Simulation summary

wurtzite AlSb (11$\bar{2}$0) surface, slab thickness = 8.8 Å | PBE+D3(BJ) | ionization potential (IP) 5.03 eV; vs measured: AlSb (F-43m): ionisation energy = 5.2 eV
hcp Hf | PBEsol | atomic volume 21.5 Å³/atom; vs measured: volume = 22.35 Å³/atom (diffraction)
monoclinic GeSiO$_4$ (P2$_1$/c, #14) | PBEsol | calculated direct band gap 2.997 eV
Nb2N3 (P-3m1), (10-10) surface, 7.8 Å film | PET-MAD-S 1.6 (machine-learned potential) | specific surface energy 2.46 J m⁻²
LiPN2 (I-42d), (110) surface, 6.4 Å film | PBE+D3(BJ) | ionization potential (IP) 5.93 eV
rhombohedral LiNbS$_3$ (R3c, #161) | PBE | hole effective mass (harmonic mean over directions) 0.782 m0
VSe$_2$, arsenic replacing selenium in a sheet, 12.5% As doping | PBEsol | DOS near E$_F$ (about ±0.4 eV) 0.628 states/eV per atom | spin polarization near the Fermi level 6.99 % | net magnetic moment of the simulation cell (spin only) 2.458 μB | largest atomic spin magnetic moment 0.742 μB
orthorhombic Sb2Se3 (Pnma), sheet, 2 layers | HSE06@PBE | ionization potential (IP) 5.46 eV; vs measured: Sb2Se3 (orthorhombic, Pbnm setting, Pnma): ionisation energy = 5.13 eV ((100) face, XPS valence band edge and secondary electron cut-off)
trigonal Pd$_5$Ni (P$\bar{3}$m1, #164), gold replacing palladium (site 1 of 3), site fraction 1/20 | PBE | ΔE$_{sub}$ -0.14 eV
tetragonal YSi$_2$TaO$_8$ (I$\bar{4}$, #82), neutral vacancy on the oxygen sublattice (site 1 of 2), 24-atom host supercell | r2SCAN | calculated largest energy gap near the Fermi level 1.578 eV | calculated HOMO-LUMO gap 1.541 eV
trigonal Pt$_3$SSe$_5$ (P3m1, #156), neutral vacancy on the selenium sublattice (site 1 of 5), 36-atom host supercell | PBE+D3(BJ) | DOS near E$_F$ (about ±0.4 eV) 0.275 states/eV per atom
rutile VO$_2$ (001) surface, slab thickness = 7.0 Å | LDA (remark: doubtful) | specific surface energy 1.81 J m⁻²
Cu2STe (P4mm) | PBE+D3(BJ) | bulk modulus B 45 GPa
rhombohedral GeSb$_2$SeTe$_3$ (R3m, #160) | rev-vdW-DF2 | a-axis lattice constant 4.215 Å | lattice parameter c 40.50 Å | volumetric mass density 6.218 g cm⁻³ | average nearest-neighbour interatomic distance 2.944 Å | average interlayer distance d 13.50 Å
orthorhombic Al$_3$GaSb$_2$As$_2$ (Fmm2, #42) | PBE | average distance from Ga to its 4 nearest neighbors 2.598 Å
monoclinic Zn$_2$SSe (010) surface (Cm, #8), slab thickness = 3.9 Å | PBEsol | calculated direct band gap 2.942 eV
Hg3S2Se (I-4m2), (100) surface, 8.4 Å film | PBEsol | ionization potential (IP) 5.40 eV
trigonal InTiAs$_2$ (11$\bar{2}$0) surface (P3m1, #156), slab thickness = 8.4 Å | PBEsol | DOS near E$_F$ (about ±0.2 eV) 0.652 states/eV per atom | spin polarization near the Fermi level 9.76 % | largest atomic spin magnetic moment 0.190 μB
rhombohedral Cs$_6$OCl$_4$ (R$\bar{3}$c, #167) | r2SCAN | formation enthalpy -1.97 eV per atom
CuSe2 (Pnnm) | PBE | atomic volume 20.0 Å³/atom; vs measured: volume = 20.40 Å³/atom (diffraction)
orthorhombic SiP$_2$ (Pbam, #55), isolated sheet, thickness of 3 layers | r²SCAN+D3(BJ) | ionization potential (IP) 5.30 eV
orthorhombic HfTiS$_4$ (P2$_1$2$_1$2, #18) | PBE (remark: doubtful) | conduction-band effective mass 0.71 m0
rhombohedral RuIrSi$_4$ (11$\bar{2}$0) surface (R$\bar{3}$m, #166), slab thickness = 5.7 Å | PBEsol | average nearest-neighbour interatomic distance 2.403 Å | film thickness t from the outermost nuclear positions 3.870 Å | shortest interatomic distance 2.386 Å
hexagonal Pd$_2$Si (P$\bar{6}$2m, #189) | MACE-MPA-0 (machine-learned potential) | atomic volume 14.5 Å³/atom; vs measured: volume = 13.94 Å³/atom (diffraction)